{"formula": "Cu17Ag23", "sg": "P1", "xc": "r²SCAN", "net magnetic moment [μB per atom]": 0.00}
{"formula": "YNbSi", "sg": "P4/nmm", "xc": "r²SCAN", "net magnetic moment [μB per atom]": 0.22}
{"formula": "SnNbO4", "sg": "C2/c", "xc": "r²SCAN", "electron self-trapping energy [eV]": 0.31, "depth of the self-trapped electron's level [eV]": 0.97}
{"formula": "beta-BaZn2P2", "xc": "r²SCAN", "shear modulus [GPa]": 33, "Young's modulus [GPa]": 84}
{"formula": "LiNbO2", "sg": "P6_3/mmc", "xc": "r²SCAN", "Fröhlich coupling α of the electrons": 1.64, "binding of the electrons' large polaron [meV]": 110.3, "Fröhlich coupling α of the holes": 0.84, "binding of the holes' large polaron [meV]": 55.9, "mass of the holes' large polaron [mₑ]": 0.799, "electronic permittivity behind the polarons": 8.26}
{"formula": "FeO", "sg": "C2/m", "case": "(111) surface", "xc": "r²SCAN", "work function [eV]": 3.69, "measured": "FeO (NaCl type, Fm-3m): work function 3.85 eV"}
{"formula": "AcBiTe", "sg": "I4/mmm", "xc": "r2SCAN+rVV10", "volume [Å³ per atom]": 35.2}
{"formula": "MgGe2O5", "sg": "Cmcm", "xc": "r²SCAN", "theoretical band gap [eV]": 3.25}
{"formula": "CdI2-type MgI2", "sg": "P-3m1", "xc": "r2SCAN+rVV10", "shear modulus [GPa]": 11, "Young's modulus [GPa]": 26}
{"formula": "Sb2Te2S", "sg": "Pnma", "xc": "r2SCAN+rVV10", "volume [Å³ per atom]": 30.0}
{"formula": "Y2PtSi", "sg": "Amm2", "case": "neutral vacancy on the yttrium sublattice (V(Y))", "xc": "r²SCAN", "change of the net moment by a vacancy [μB]": 0.00}
{"formula": "SrTa2O6", "sg": "Pbam", "xc": "r²SCAN", "volume [Å³ per atom]": 13.4, "measured": "SrTa2O6 (Pnma): volume 13.12 Å³/atom (diffraction)"}